First-principles data

## Ge₂Ru in C2/m, under uniaxial strain of +1% in the [100] direction
PET-MAD-S 1.6 (machine-learned potential) results
remark: without LO-TO splitting
highest zone-center phonon frequency: 308 cm⁻¹

## AuAlS2 in C2/c, +1.5% biaxial strain in the (001) plane
DFT (r2SCAN) results
remark: without LO-TO splitting
highest zone-center phonon frequency: 446 cm⁻¹

## Cu₄Ti₃ in I4/mmm, under uniaxial strain of -0.5% in the [001] direction
EAM (force field) results
remark: doubtful: it relaxed to a cell whose proportions differ from the given one's by over 8%; without LO-TO splitting
highest zone-center phonon frequency: 275 cm⁻¹

## CaZnOTe in P63mc
hybrid DFT (HSE06) results
remark: without LO-TO splitting
highest zone-center phonon frequency: 591 cm⁻¹

## Al₃As₃InSb in P3m1
DFT (r2SCAN) results
remark: without LO-TO splitting
highest zone-center phonon frequency: 373 cm⁻¹

## SiTa₂ in I4/mcm, -2.4% equibiaxial strain in (110)
DFT-PBEsol results
remark: without LO-TO splitting
highest zone-center phonon frequency: 482 cm⁻¹

## ZrSnO4 in Cmmm, at 8 GPa
rigid-ion Morse (force field) results
remark: without LO-TO splitting
highest zone-center phonon frequency: 944 cm⁻¹

## S in Cmcm
vdW-DF3-opt1 results
remark: without LO-TO splitting
highest zone-center phonon frequency: 707 cm⁻¹
experiment: S (orthorhombic S8, Fddd): highest zone-centre phonon = 470 cm⁻¹ (powder, Raman)

## RhNi3Al4 in Im-3m
hybrid DFT (HSE06) results
remark: without LO-TO splitting
highest zone-center phonon frequency: 371 cm⁻¹

## NbTaSnSe6 in P3m1
rVV10 results
remark: without LO-TO splitting
highest zone-center phonon frequency: 268 cm⁻¹

## Ag₂CdI₄ in P4̄2m
PET-MAD-S 1.6 (machine-learned potential) results
remark: without LO-TO splitting
highest zone-center phonon frequency: 144 cm⁻¹

## BIn₃P₄ in P4̄m2
GFN1-xTB (tight binding) results
remark: without LO-TO splitting
highest zone-center phonon frequency: 570 cm⁻¹

## BrCl₂Cs₂Cu₂I in Amm2, under uniaxial strain of +1.5% in the [001] direction
PET-MAD-S 1.6 (machine-learned potential) results
remark: without LO-TO splitting
highest zone-center phonon frequency: 243 cm⁻¹

## corundum-type In₂S₃, +3% [0001]/[11̄00] shear strain
DFT (LDA) results
remark: without LO-TO splitting
highest zone-center phonon frequency: 353 cm⁻¹
experiment: unstrained In2S3 (beta, I41/amd): highest zone-centre phonon = 368 cm⁻¹ (300 K, Raman)

## IrTa₂ in I4/mmm
PET-MAD-S 1.6 (machine-learned potential) results
remark: without LO-TO splitting
highest zone-center phonon frequency: 205 cm⁻¹

## Li2AuCl in Fm-3m
DFT (LDA) results
remark: without LO-TO splitting
highest zone-center phonon frequency: 253 cm⁻¹

## FSY in Pnma, -3% equibiaxial strain in (001)
DFT (r2SCAN) results
remark: without LO-TO splitting
highest zone-center phonon frequency: 479 cm⁻¹

## CaPbSO6 in P312
hybrid DFT (HSE06) results
remark: without LO-TO splitting
highest zone-center phonon frequency: 749 cm⁻¹

## CdHgS₂ in I4̄2d
Stillinger-Weber (force field) results
remark: without LO-TO splitting
highest zone-center phonon frequency: 367 cm⁻¹

## Au₈HfScZn₂ in P1̄, under 3 GPa
MACE-MPA-0 (machine-learned potential) results
remark: without LO-TO splitting
highest zone-center phonon frequency: 228 cm⁻¹

## GaIrMgTi in F4̄3m
PET-OMAD-S (machine-learned potential) results
remark: without LO-TO splitting
highest zone-center phonon frequency: 332 cm⁻¹

## Au₂InPt in I4̄m2
DFT-PBEsol results
remark: without LO-TO splitting
highest zone-center phonon frequency: 151 cm⁻¹

## Bi₄O₄Se₃ in Amm2, -3.6% equibiaxial strain in (010)
DFT (r2SCAN) results
remark: without LO-TO splitting
highest zone-center phonon frequency: 426 cm⁻¹

## C₃NSc₅ in P6₃mc
DFT (r2SCAN) results
remark: without LO-TO splitting
highest zone-center phonon frequency: 701 cm⁻¹